Computed values

Ru₂Br₃I₃ (space group Amm2), -0.8% biaxial strain in the (100) plane
functional: PBE+D3(BJ)
lattice parameter a: 5.987 Å
length of lattice vector b: 11.41 Å
c: 6.630 Å
crystallographic density D_x: 6.032 g/cm3
average nearest-neighbor distance ⟨d_NN⟩: 2.582 Å
shortest Br–neighbor distance in the first coordination shell: 2.536 Å

Ni₂In₃ (space group P3̄m1)
functional: PET-OMAD-S (machine-learned potential)
cell volume per atom: 17 Å3/atom
experimental value: volume = 17.65 Å³/atom (diffraction)

VPtS₄ (space group P2/m), at 6 GPa
functional: GGA-PBEsol
cell volume per atom: 16 Å3/atom

CdCl2, sheet
functional: GGA-PBE
electron affinity χ: 4.2 eV